First-principles data

Formula, Symmetry, Case, Theory, Remark, Result, measured
36H-SiC, No. 156, +3% axial strain in the [0001] direction, r2SCAN+D4, -, calculated E_g^dir 3.338 eV, "unstrained SiC (3C, F-43m): smallest direct gap = 6.0 eV (298 K)"
CsLi3S2, P-4m2, -, DD-r2SCANH, -, calculated E_g^dir 4.249 eV, -
coesite (SiO2), C2/c, -, LDA, -, calculated E_g^dir 5.753 eV, "SiO2 (P42/mnm): optical gap = 8.75 eV (single crystal, 290 K, optical absorption threshold)"
SrPdSb2O6, No. 146, -, DD-PBE0, -, calculated E_g^dir 1.574 eV, -
Ba3In2O6 (barium indium oxide), No. 139, biaxially strained by -2.4% in the (001) plane, HSE, -, calculated E_g^dir 3.160 eV; median optical transition energy E_med 9.700 eV, -
KLaHf2O6 (potassium lanthanum hafnium oxide), No. 123, constrained to the KLaTi2O6 lattice, r²SCAN, -, calculated E_g^dir 4.280 eV, -
cubic CaSiO3 perovskite, -, biaxially strained by -0.75% in the (001) plane, r2SCANh, -, calculated E_g^dir 7.069 eV; strain energy 1.565 meV atom⁻¹; mean in-plane normal stress in the tension-positive convention -3.318 GPa, -
ordered Al1.5Ga0.5Se3, No. 8, biaxially strained by +1.5% in the (001) plane, HSE, -, calculated E_g^dir 3.102 eV; harmonic mean of the directional hole effective masses 0.596 m_0; strain energy 2.279 meV atom⁻¹; mean in-plane normal stress in the tension-positive convention 0.928 GPa, -
cubic RbCdF3, Pm-3m, -, r2SCAN+rVV10, -, calculated E_g^dir 5.558 eV, -
BaCaGeS4, P21/m, -, evGW0@PBEsol, -, calculated E_g^dir 4.291 eV, -
LaYAl2O6 (lanthanum yttrium aluminum oxide), No. 44, external pressure of 12 GPa, HSE06@PBE, -, calculated E_g^dir 5.966 eV, -
vacancy-ordered double perovskite Rb2SeBr6, -, +1.2% axial strain in the [111] direction, LDA, -, calculated E_g^dir 2.015 eV, -
ZnBe2S3 (zinc beryllium sulfide), No. 9, -, HSE, -, calculated E_g^dir 4.364 eV; median optical transition energy E_med 8.311 eV, -
4H-ZnS, -, -, B3PW91, -, calculated E_g^dir 3.580 eV, band gap = 3.85 eV (4H)
C2I4O2Pt2, No. 15, -, LDA, doubtful: it relaxed to a cell whose proportions differ from the given one's by over 8%, calculated E_g^dir 1.192 eV, -
Ga2InPAs2, No. 156, biaxially strained by -1.5% in the (0001) plane, HSE, -, calculated E_g^dir 1.059 eV; strain energy 5.123 meV atom⁻¹; mean in-plane normal stress in the tension-positive convention -2.225 GPa, -
Y2ScAlN4, C2/m, +1% uniaxial strain along [010], HSE, -, calculated E_g^dir 2.367 eV, -
ZnGeS3, No. 148, -, r²SCAN, -, calculated E_g^dir 1.482 eV, -
C3H12InN, No. 160, -, RS-DDH, -, calculated E_g^dir 7.701 eV, -
LiS, P63/mmc, +1.5% biaxial strain in the (0001) plane, LDA, -, calculated E_g^dir 1.146 eV, -
AlBP2, No. 160, constrained to the AlBAs2 lattice, r2SCAN+rVV10, -, calculated E_g^dir 1.338 eV, -
CaTe (calcium telluride), No. 221, external pressure of 1 GPa, HSE, -, calculated E_g^dir 0.351 eV, -
Cs2AuAs, Cmcm, -, DD-r2SCANH, -, calculated E_g^dir 1.889 eV, -
ordered PbZr0.5Ti0.5N2, No. 99, -, HSE, -, calculated E_g^dir 1.170 eV; harmonic mean of the directional hole effective masses 0.323 m_0, -
CaBePH, No. 156, -, HSEsol, -, calculated E_g^dir 2.888 eV; harmonic mean of the directional hole effective masses 0.390 m_0, -
Ta3V3N10 (tantalum vanadium nitride), No. 38, "+1% biaxial strain in (001), no Poisson relaxation", HSE, -, calculated E_g^dir 1.431 eV, -
ThZrTiO6 (thorium zirconium titanium oxide), No. 8, +1.6% axial strain in the [100] direction, r2SCAN+rVV10, -, calculated E_g^dir 3.817 eV, -
ordered Al0.25Ga0.75Te0.75Se0.25, No. 8, biaxially strained by -1% in the (001) plane, PBE0, -, calculated E_g^dir 2.354 eV, -
Sr2MgH6 (strontium magnesium hydride), No. 164, -1% axial strain in the [11-20] direction, DD-PBE0, -, calculated E_g^dir 4.545 eV, -
Al7As3Bi4, No. 160, constrained to the Al7As3Sb4 lattice, HSE, -, calculated E_g^dir 0.408 eV, -
C8H6Se2, P21/c, at 2 GPa, rVV10, -, calculated E_g^dir 2.250 eV, -
ordered Cd0.25Zn0.75O, No. 115, -, HSE, -, calculated E_g^dir 1.812 eV; median optical transition energy E_med 9.290 eV, "Cd0.25Zn0.75O (alloy, P63mc): band gap = 2.46 eV (film, near-band-edge luminescence)"